Simulation summary

At the LDA level, neutral V_N (site 2 of 3) in ordered Sc0.8In0.2N (space group R-3m, #166) (30-atom cell, from the pure elements) (remark: doubtful: it includes the strain energy of another functional's geometry) shows a defect formation energy of 2.31 eV.
According to LDA, CaCo2As2 (space group I4/mmm, #139) (remark: doubtful: it includes the strain energy of another functional's geometry) has an E_f of -0.71 eV per atom.
At the AM05 level, a (0001)-oriented surface of corundum-type lutetium sesquisulfide (6.0 Å film) shows a calculated E_gap of 1.96 eV. In experiments on bulk Lu2S3 (R-3c), the band gap is 3.2 eV.
At the LDA level, the (110) surface of Se (space group Pbam) (14.5 Å film) (remark: doubtful) shows a D(E) averaged from about 0.2 eV below to about 0.2 eV above E_F of 0.447 states/eV per atom.